First-principles data

cubic perovskite PbSnO3, external pressure of 3 GPa; HSE06@PBE; calculated bandgap energy: 3.27 eV [measured: PbSnO3 (Fd-3m) at ambient pressure: band gap 2.8 eV (powder, UV-vis diffuse reflectance)]
hexagonal ZrScInC (P-6m2), -1% (10-10) biaxial strain; r2SCAN; volume: 18.2 A^3/atom
cubic EuTiO3 (Pm-3m), +2.4% biaxial strain in (110), no Poisson relaxation; PBEsol; highest spin magnetic moment among all atomic sites: 6.499 Bohr magnetons; strain energy: 16.99 meV/atom; mean biaxial stress (tension positive): 9.637 GPa
orthorhombic Mn2FePd3 (Cmmm), strained +1.8% in shear between [100] and [001]; PBEsol; net magnetic moment μ: 1.94 μB per atom
TiTa (Cmmm), +1.2% uniaxial strain along [100]; PBE; frequency of the lowest Γ-point optical mode (negative values denote imaginary frequencies): -38.12 1/cm
Fe5Co3 (Im-3m), +1.6% biaxial strain in the (001) plane; WC; D(E) averaged from about 0.2 eV below to about 0.2 eV above EF: 0.494 states/eV per atom; spin polarisation near the Fermi level: -32.04 %; highest spin magnetic moment among all atomic sites: 2.691 Bohr magnetons
2H-SiC (P63mc), +1% (0001) biaxial strain; LDA; calculated bandgap energy: 2.26 eV [measured: unstrained SiC (2H, P63mc): band gap 3.2 eV]
tetragonal HfGeO4 (P-4m2), constrained to the HfTiO4 lattice; PBE; frequency of the lowest Γ-point optical mode (negative values denote imaginary frequencies): -114.9 1/cm
tetragonal Ba2InNbO6 (P4/mmm), -1% (001) biaxial strain; PBE (remark: doubtful: the gap is so narrow that the bands may be inverted); hole conductivity effective mass (directional harmonic mean): 0.622 m0
trigonal K2AuCl3 (P-3m1); PBE+D3; formation energy from the elements: -1.33 eV per atom
GaS, sheet; LDA; VBM depth below vacuum: 6.44 eV
tetragonal Na2Mg2CS (P4mm), +0.75% (001) biaxial strain; PBEsol; cell length a: 4.113 Å; c-axis length: 6.436 Å; density: 2.115 g/cc; mean nearest-neighbour (NN) spacing: 2.446 Å; shortest center-to-vertex distance in the Na coordination polyhedron: 2.646 Å; distance from sodium to the furthest atom in its first coordination sphere: 3.237 Å
tetragonal Li4SrSe2I2 (P4/mmm), under uniaxial strain of +2% in the [110] direction, other dimensions fixed; HSEsol; calculated bandgap energy: 3.02 eV
TaMoCN (P3m1); PBE; D(E) averaged from about 0.2 eV below to about 0.2 eV above EF: 0.260 states/eV per atom
Heusler MnCo2Sb; WC; net magnetic moment μ: 1.44 μB per atom
rock-salt ScN; PBEsol; cell length a: 4.473 Å; density: 4.377 g/cc; mean nearest-neighbour (NN) spacing: 2.236 Å; shortest center-to-vertex distance in the Sc coordination polyhedron: 2.236 Å; distance from scandium to the furthest atom in its first coordination sphere: 2.236 Å [measured: a = 4.505 Å (NaCl type), density 4.21 g/cm³ (cubic, theoretical density)]